Calculated properties

* gallium monoarsenide: r²SCAN bulk modulus 74 GPa [measured: bulk modulus 75 GPa (cubic)]
* C2HfN2TiV2 in P4/mmm, superlattice with 1/1 periodicity: PET-OMat-S (machine-learned potential) bulk modulus 265 GPa
* MoGeSi in Cmcm: PET-OMat-S (machine-learned potential) bulk modulus 176 GPa
* Mn2NiCuBi2 in P-4m2: SevenNet-0 (machine-learned potential) bulk modulus 83 GPa
* Al4CuNbRuTi in P-4m2, superlattice with 2/2 periodicity: PET-OMAD-S (machine-learned potential) bulk modulus 134 GPa
* Co2Ni2PdPt in P3m1, superlattice with 1/1 periodicity: PET-OMat-S (machine-learned potential) bulk modulus 195 GPa
* CdHg2S4Zn in Pm, superlattice with 1/1 periodicity: Stillinger-Weber (force field) bulk modulus 67 GPa
* ordered AlP0.5As0.5 in R3m: GFN1-xTB (tight binding) bulk modulus 69 GPa
* Al4AsBi2Sb in P-4m2, superlattice with 1/1 periodicity: GGA-PBEsol bulk modulus 52 GPa
* AlGaN4Sc2 in P2/m, superlattice with 2/2 periodicity: SevenNet-0 (machine-learned potential) bulk modulus 229 GPa
* elemental silicon: GGA-PBE bulk modulus 89 GPa [measured: bulk modulus 97.8 GPa]
* MoNbNi6 in P2_1/m, superlattice with 2/2 periodicity: PET-OMat-S (machine-learned potential) bulk modulus 219 GPa
* Y2Nb2N4SeS in P3m1, 2 + 2 superlattice: PET-MAD-S 1.6 (machine-learned potential) bulk modulus 154 GPa
* RuPtIr2Co2 in Pm, 1 + 1 superlattice: SevenNet-l3i5 (machine-learned potential) bulk modulus 247 GPa
* B4CoFePdPt in Pm, superlattice with 1/1 periodicity: SevenNet-0 (machine-learned potential) (remark: doubtful: it relaxed to a cell whose proportions differ from the given one's by over 8%) bulk modulus 208 GPa
* MoSeTe in R3m: PET-MAD-S 1.6+D3(BJ) (machine-learned potential) bulk modulus 45 GPa